Simulation summary

1. NaBS2 (P21/c), neutral Na vacancy, 32-atom cell: DFT (LDA) (remark: doubtful: the moment doesn't fit the electron count, so bands are partly filled on this k-mesh) total spin magnetic moment of the cell 0.672 μB, largest on-site spin moment 0.193 μB
2. (11-20) delafossite copper indium oxide surface (R-3m, #166), 6.6 Å thick film: r2SCANh theoretical electronic band gap 1.27 eV
3. Ni2Cu2Al3 (C2/m), (001) surface, 17.6 Å film: EAM (force field) surface energy 1.71 J/m^2
4. Hf2N2O (I4/mmm): DFT (PBEsol) theoretical electronic band gap 1.94 eV
5. Lu2TaNbO8 (P2): DFT (PBE) average volume per atom 12.1 A^3/atom
6. Ta2Co (I4/mcm): DFT (PBE) density of states within about 0.2 eV of the Fermi energy 0.891 states/eV per atom
7. FeB-type hafnium monosilicide: DFT (PBEsol) average volume per atom 16.8 A^3/atom [experiment: volume = 16.97 Å³/atom (diffraction)]
8. (11-20) MgBeO2 surface (P3m1, #156), 4.5 Å thick film: DFT (PBEsol) ionization energy 5.52 eV